[DFT (PBE)] SnIrSc (P-62m, No. 189): average volume per atom = 19.1 Å3/atom
[DFT (r2SCAN)] ZnPd2Zr (Pmma, No. 51): net magnetization = 0.00 μ_B/atom
[derived from the RPA on formation and cohesion (on PBEsol's orbitals)] PdPtS2 (Pmna): RPA formation energy per S atom = -0.82 eV
[DFT (r2SCAN)] CrIn6O12 (R-3, No. 148): net magnetization = 0.00 μ_B/atom
[DFT (r2SCAN)] TlMn2SbTe (I41md, No. 109): ρ_calc = 6.16 g/cm³, decomposition energy (negative if stable) = 6 meV atom⁻¹, cohesion energy = 3.01 eV per atom
[DFT (r2SCAN)] CaCO3 (C2/c, No. 15): modulus of rigidity = 31 GPa, modulus of elasticity in tension = 82 GPa; vs measured: CaCO3 (calcite, R-3c): shear modulus 30.6 GPa (isotropic polycrystal average), Young's modulus 84 GPa (polycrystal, quasi-isotropic average)
[DFT (r2SCAN)] Au3Cs3Sb2 (R-3m, No. 166): r2SCAN electronic dielectric constant = 7.30
[DFT (r2SCAN)] Na3As (P63cm, No. 185): average volume per atom = 24.7 Å3/atom; vs measured: Na3As (P63/mmc): volume 25.17 Å³/atom (diffraction)
[DFT (r2SCAN)] ordered Na0.5Li0.5MnCl3 (Pmn21, No. 31): ΔHf = -1.78 eV per atom
[DFT (PBE)] CrV2Ti (F-43m, No. 216): largest local moment = 0.59 μ_B, saturation magnetisation μ_0M_s = 0.00 T, absolute spin polarisation at the Fermi level = 0.0 %, E(lowest non-FM order) − E(FM) = -3 meV per magnetic atom
[DFT (r2SCAN)] BaGe2 (P6/mmm, No. 191): average volume per atom = 28.4 Å3/atom; vs measured: BaGe2 (I41/amd): volume 27.76 Å³/atom (diffraction)
[r²SCAN+rVV10] FeTe (C2/m): largest local moment = 3.15 μ_B, saturation magnetisation μ_0M_s = 0.00 T, absolute spin polarisation at the Fermi level = 0.0 %, E(lowest non-FM order) − E(FM) = -88.8 meV per magnetic atom; vs measured: FeTe (P4/nmm): ordered moment 2.3 μB (for Fe, approximate)
[DFT (r2SCAN)] IrHfSi (Pnma, No. 62), treated as non-magnetic: average volume per atom = 15.7 Å3/atom
[DFT (r2SCAN)] TiAgF5 (C2, No. 5): average volume per atom = 15.7 Å3/atom
[DFT (r2SCAN)] K2PtI2F2 (Immm): net magnetization = 0.00 μ_B/atom
[DFT (r2SCAN)] Th3NbSn3Sb2 (P63/mcm): average volume per atom = 26.8 Å3/atom
[hybrid DFT (HSE06)] NbMg2YO6 (R3, No. 146): theoretical band gap Eg = 5.41 eV
[DFT (PBE)] BeF2 (P-4m2, No. 115): theoretical Eg (direct) = 7.94 eV
[DFT (PBE)] NiAs-type ZrTe (P63/mmc, No. 194): average volume per atom = 24.1 Å3/atom; vs measured: volume 22.75 Å³/atom (diffraction)
[r²SCAN+rVV10] Rb2SeBr2F4 (I4/mmm, No. 139): average volume per atom = 25.0 Å3/atom
[DFT (PBE)] Nb3B8 (C2/m, No. 12): average volume per atom = 9.7 Å3/atom
[r²SCAN+rVV10] Tc3Ge3As4 (Im-3m, No. 229): net magnetization = 0.00 μ_B/atom
[GW (G0W0@r²SCAN)] AlLiSiS4 (I-4, No. 82): theoretical band gap Eg = 5.08 eV
[r²SCAN+U] CrKI2F2 (P-62m, No. 189): largest local moment = 2.48 μ_B, saturation magnetisation μ_0M_s = 0.00 T, E(lowest non-FM order) − E(FM) = -15 meV per magnetic atom